Simulation summary

SbFeO2F2 in C2/c, under 4 GPa by PET-OMat-S (machine-learned potential) → volume per atom 13.0 Å3/atom; vs expt.: SbFeO2F2 (C2/c) at ambient pressure: volume 13.15 Å³/atom (293 K, diffraction)
Sb2GaN3 in Cm by GGA-PBEsol → volume per atom 16.3 Å3/atom
w-BN, (0001) biaxial strain, ε = -1.5% by non-SCC DFTB (tight binding) → volume per atom 6.2 Å3/atom; vs expt.: unstrained BN (F-43m): volume 5.91 Å³/atom (diffraction)
PbSn2SSe2 in P3m1 by DFT-LDA → volume per atom 25.3 Å3/atom
SnF4 in I4/mmm by r2SCAN+D3(BJ) → volume per atom 12.4 Å3/atom; vs expt.: volume 13.01 Å³/atom (diffraction)
ScTaO4 in I-4m2, under uniaxial strain of -1.5% in the [100] direction by GGA-PBEsol → volume per atom 13.1 Å3/atom
TaMo3S8 in P-6m2, (0001) biaxial strain, ε = +4.5% by GFN1-xTB (tight binding) (remark: doubtful: it relaxed to a cell whose proportions differ from the given one's by over 8%) → volume per atom 19.0 Å3/atom
LiMnSeTe in Cm, under uniaxial strain of -3% in the [100] direction by GGA-PBEsol → volume per atom 23.9 Å3/atom
Cd4HgSSe4 in R3m, under 4 GPa by MACE-MPA-0 (machine-learned potential) → volume per atom 27.3 Å3/atom
EuRe4B4 in P4_2/n by PBE+U → volume per atom 13.2 Å3/atom
B2NP in C2/m, at 1.5 GPa by DFT-LDA → volume per atom 11.4 Å3/atom
CdSO4 in Cmcm by GGA-PBEsol → volume per atom 12.2 Å3/atom; vs expt.: CdSO4 (Pmn21): volume 12.12 Å³/atom (diffraction)
MgZn2O3 in Cm by rigid-ion Morse (force field) → volume per atom 11.8 Å3/atom
α-Zr in P63/mmc by GGA-PBEsol → volume per atom 22.5 Å3/atom; vs expt.: volume 23.28 Å³/atom (diffraction)
Al3InN4 in I4/mmm, under uniaxial strain of -1.2% in the [001] direction by SevenNet-l3i5 (machine-learned potential) → volume per atom 9.7 Å3/atom
baddeleyite TiO2, (001) biaxial strain, ε = +1.6% by GGA-PBEsol → volume per atom 9.8 Å3/atom; vs expt.: unstrained TiO2 (P21/c): volume 8.68 Å³/atom (diffraction)